Computed values

cubic BaTiO₃ (Pm3̄m); BEEF-vdW; lattice parameter along the a axis: 4.034 Å [lab value: a = 4.01 Å (cubic, above 120 C)]
tetragonal PtS; revPBE; lattice parameter along the a axis: 3.557 Å; lattice parameter c: 6.123 Å [lab value: a = 3.48, c = 6.11 Å (tetragonal, X-ray diffraction)]
layered LiCoO2 (R-3m); vdW-DF-cx; lattice parameter along the a axis: 2.823 Å; lattice parameter c: 13.881 Å [lab value: a = 2.816, c = 14.053 Å (layered rhombohedral, hexagonal setting, powder XRD)]
Ni2TiAl (Fm-3m); HSE06+D3; lattice parameter along the a axis: 5.752 Å [lab value: a = 5.87 Å (Cu2AlMn type (L21))]
orthorhombic CsCuZrS₃ (Cmcm); DFT-HSE06; lattice parameter along the a axis: 3.792 Å; b: 15.547 Å; lattice parameter c: 9.845 Å [lab value: a = 3.781 Å (single crystal, 293 K, single-crystal X-ray diffraction, on the paper's own axes)]
tetragonal Mn₂B; optB86b-vdW; lattice parameter along the a axis: 5.041 Å; lattice parameter c: 4.113 Å [lab value: a = 5.15, c = 4.21 Å (CuAl2 type (C16))]
cerussite (PbCO₃) (Pnma); DFT-PBEsol; lattice parameter along the a axis: 6.093 Å; b: 5.160 Å; lattice parameter c: 8.488 Å [lab value: a = 6.147, b = 5.183, c = 8.499 Å (diffraction, on the paper's own axes)]
orthorhombic RbCuZrS₃ (Cmcm); HSEsol; lattice parameter along the a axis: 3.730 Å; b: 14.576 Å; lattice parameter c: 9.717 Å [lab value: a = 3.76 Å (single crystal, 293 K, single-crystal X-ray diffraction, on the paper's own axes)]
K2NiF4-type Sr₂TiO₄; PBE+D3; lattice parameter along the a axis: 3.888 Å; lattice parameter c: 12.563 Å [lab value: a = 3.88, c = 12.6 Å (K2NiF4 type, X-ray diffraction)]
rhombohedral B₆P (R3̄m); optB86b-vdW; lattice parameter along the a axis: 5.993 Å; lattice parameter c: 11.839 Å [lab value: a = 5.99, c = 11.84 Å (rhombohedral)]
RTP (RbTiO(PO₄)); HSEsol; lattice parameter along the a axis: 12.868 Å; b: 6.461 Å; lattice parameter c: 10.477 Å [lab value: a = 12.963, b = 6.503, c = 10.562 Å (293 K, diffraction, on the paper's own axes)]
B11 TiAu (P4/nmm); r²SCAN0; lattice parameter along the a axis: 3.282 Å; lattice parameter c: 6.146 Å [lab value: a = 3.33 Å (TiCu type (B11), room-temperature phase)]
monoclinic Mg₇Si₄O₁₄(OH)₂ (C2); BLYP; lattice parameter along the a axis: 10.393 Å; b: 11.806 Å; lattice parameter c: 5.757 Å; lattice parameter β: 126.34 degrees
monoclinic K₃SmAs₂S₈ (C2/c); DFT-PBEsol; lattice parameter along the a axis: 10.323 Å; b: 18.838 Å; lattice parameter c: 8.885 Å; lattice parameter β: 117.47 degrees
Pd3Si (Pnma); SCAN; lattice parameter along the a axis: 5.805 Å; b: 7.516 Å; lattice parameter c: 5.234 Å [lab value: a = 5.735, b = 7.555, c = 5.26 Å (diffraction, on the paper's own axes)]
double perovskite Cs₂TlAgBr₆; revPBE; lattice parameter along the a axis: 11.545 Å [lab value: a = 11.08 Å]
chalcopyrite ZnGeP₂; optB86b-vdW; lattice parameter along the a axis: 5.466 Å; lattice parameter c: 10.772 Å [lab value: a = 5.465, c = 10.771 Å (chalcopyrite, 298 K)]
AgCd2GaS4 (Pmn21); PBE0; lattice parameter along the a axis: 8.204 Å; b: 6.940 Å; lattice parameter c: 6.636 Å [lab value: a = 8.139, b = 6.939, c = 6.601 Å (293 K, diffraction, on the paper's own axes)]
delafossite AgInO₂; revPBE; lattice parameter along the a axis: 3.367 Å; lattice parameter c: 19.230 Å [lab value: a = 3.276, c = 18.875 Å (3-layer polytype, powder X-ray diffraction)]
tetragonal AgGaTe₂ (I4̄2d); vdW-DF-cx; lattice parameter along the a axis: 6.320 Å; lattice parameter c: 12.101 Å [lab value: a = 6.301, c = 11.96 Å (chalcopyrite, 298 K)]
NaBO2 (R-3c); AM05; lattice parameter along the a axis: 11.951 Å; lattice parameter c: 6.546 Å [lab value: a = 11.93, c = 6.46 Å]
monoclinic Na₂In₂GeSe₆ (Cc); DFT (LDA); lattice parameter along the a axis: 12.478 Å; b: 8.002 Å; lattice parameter c: 12.606 Å; lattice parameter β: 109.29 degrees
LaCu2 (P6/mmm); rVV10; lattice parameter along the a axis: 4.369 Å; lattice parameter c: 3.869 Å [lab value: a = 4.346, c = 3.82 Å (300 K, powder X-ray diffraction)]
C15 ScIr₂; r²SCAN+D3; lattice parameter along the a axis: 7.330 Å [lab value: a = 7.348 Å (C15)]